Computed values

monoclinic SnSiO4 (No. 5), at 4 GPa
functional: PBEsol
calculated electronic band gap: 2.83 eV

trigonal AlCuTe2 (No. 156), +1% biaxial strain in the (0001) plane
functional: PBEsol
calculated electronic band gap: 0.00 eV
experimental value: unstrained AlCuTe2 (I-42d): band gap 2.06 eV

tetragonal Zn2SSe (No. 115), +0.75% biaxial strain in the (001) plane
functional: r2SCAN
calculated electronic band gap: 2.17 eV

rocksalt ZnO (No. 225)
functional: PBE0@PBE
calculated electronic band gap: 3.42 eV
experimental value: ZnO (wurtzite, P63mc): band gap 3.2 eV

monoclinic Mo2TiHf (No. 10), at 4.5 GPa
functional: BLYP
calculated electronic band gap: 0.00 eV

rock-salt GeSe (Fm-3m)
functional: optB88-vdW
calculated electronic band gap: 0.18 eV
experimental value: GeSe (Pnma): band gap 1.0 eV (single crystal, optical absorption)

Mg2Hg2TeSe3 (R3m)
functional: PBE0
calculated electronic band gap: 1.47 eV

trigonal Co8Ta3Nb (No. 156)
functional: LDA
calculated electronic band gap: 0.00 eV